[r2SCAN+U] monoclinic BaCuCdF7 (#14): compression modulus = 63 GPa
[DFT-HSE06] L-Mg2NF: lattice contribution to the a-axis thermal conductivity at 300 K (HSE06 + BTE) = 16.67 W/(m K), κ_L along b at 300 K (BTE, HSE06) = 16.67 W/(m K), c-axis κ_l at T = 300 K obtained by solving the BTE at the HSE06 level = 12.00 W/(m K), phonon MFP at 50% of cumulative κ_L at 300 K from the HSE06 Boltzmann transport equation = 74.0 nm, mean lattice contribution to the thermal conductivity at 300 K with all elements monoisotopic (Boltzmann equation, HSE06) = 15.41 W/(m K), four-phonon scattering fraction for heat-carrying phonons at 300 K (BTE, HSE06) = 15.8 %
[DFT-r2SCAN] orthorhombic CaGe (#63), (010) surface: surface energy = 0.5 J m⁻²
[DFT-HSE06] orthorhombic Ag2HgSiSeS3 (#31): formation energy = -0.4 eV per atom
[DFT-HSE06] orthorhombic SrP6N12H4 (#42): computed bandgap = 6.1 eV
[r2SCANh] hexagonal SrErAl3SiO3N4 (#186) (remark: 4f moments left out): magnetic moment = 0.0 Bohr magnetons per atom
[r2SCAN+rVV10] monoclinic Be2Sn2AsP3 (#5): formation energy = -0.3 eV per atom
[DFT-r2SCAN] Na2HgSnSe4 (I-4): average volume per atom = 31 Å3/atom
[DFT-r2SCAN] monoclinic Ba7Ir6O19 (#12): max. atomic moment = 0.28 Bohr magnetons, saturation magnetization = 0.00 T, energy of the lowest non-ferromagnetic order relative to the ferromagnetic state = -7 meV per magnetic atom
[isotropic Eliashberg theory in r2SCAN] Sc3InN2 (P63/mmc): r2SCAN-based isotropic Migdal–Eliashberg critical temperature corrected for spin-orbit interaction where applicable = 0.0 K
[r2SCAN+rVV10] CuAsTe (Pnma), (010) surface: vacuum work function = 5.0 eV
[the bands' velocities (r2SCAN, with PBEsol's spin-orbit correction)] tetragonal LaPtGe (#109): intraband plasma energy at the r2SCAN level = 2.99 eV
[PBEsol, with HSE06's band energies] cubic calcium zirconium hexafluoride (#225): acoustic-phonon share of the inverse hole mobility 1/μ_h (nearest 5%) = 5 %, momentum relaxation time τ_m for holes = 2 fs, μ_p along the axis of maximum hole mobility, from full matrix elements = 0.0 cm2/V·s, magnitude of the Seebeck coefficient at a hole concentration of 10¹⁸ cm⁻³ in that model = 790 μV K⁻¹, hole density-of-states effective mass (HSE06 bands) = 16.01 m0, product of the hole mobility and the 3/2 power of the relative DOS effective mass = 31 cm2/V·s
[r2SCAN+rVV10] α-SnS (Pnma): average volume per atom = 25 Å3/atom; vs lab value: volume 24.31 Å³/atom (diffraction)
[DFT-r2SCAN] monoclinic NaLuMgMoO6 (#4): ρ = 6.16 g/cm3, formation energy ΔE_cp relative to the most competing phases = 16 meV atom⁻¹, cohesive energy E_c = 5.77 eV per atom
[r2SCAN, with independent particles] Ca4GdBi3 (P-6c2), gap: HSE06, wavelength: 365, period: 100, width: 30, height: 150: optical constant n of the film at a wavelength of 365 nm = 2.77, imaginary refractive index k of the film at 365 nm = 2.37